Simulation summary

Ba10Mg2Al2OsTa2W3O30 [Immm] | r2SCAN+U | static dielectric constant ε$_0$ 32
B1 CdSe | r2SCANh | static dielectric constant ε$_0$ 37 [experiment: CdSe (hexagonal, P63mc): static permittivity 10.2]
Sr$_3$P$_2$ [I$\bar{4}$2d] | r2SCAN+rVV10 | static dielectric constant ε$_0$ 18
HgBe$_3$Te$_4$ [I$\bar{4}$2m] | HSEsol | static dielectric constant ε$_0$ 10
Be2(BO3)F [R32] | DFT (r2SCAN) | static dielectric constant ε$_0$ 4
ZnMo$_3$Se$_4$ [P1] | r2SCANh | static dielectric constant ε$_0$ 17
SiO2 [Fdd2] | DFT (r2SCAN) | static dielectric constant ε$_0$ 4 [experiment: SiO2 (amorphous, vitreous silica): static permittivity 3.8 (293 K)]
Cu$_2$B$_2$SeS$_3$ [C2] | DFT (r2SCAN) | static dielectric constant ε$_0$ 9
LiF [P6$_3$/mmc] | DFT (r2SCAN) | static dielectric constant ε$_0$ 6 [experiment: LiF (Fm-3m): static permittivity 9.27 (293 K, at 1 MHz)]
SrTaO$_2$N [Cc] | r2SCANh | static dielectric constant ε$_0$ 64 [experiment: SrTaO2N (alloy, I4/mcm): static permittivity 80 (film, capacitance)]
CuTa$_2$O$_6$ [P2$_1$/c] | r2SCAN+U, with HSE06's ε∞ | static dielectric constant ε$_0$ 31
Ti$_2$V$_3$O$_{10}$ [Pmn2$_1$] | HSEsol | static dielectric constant ε$_0$ 90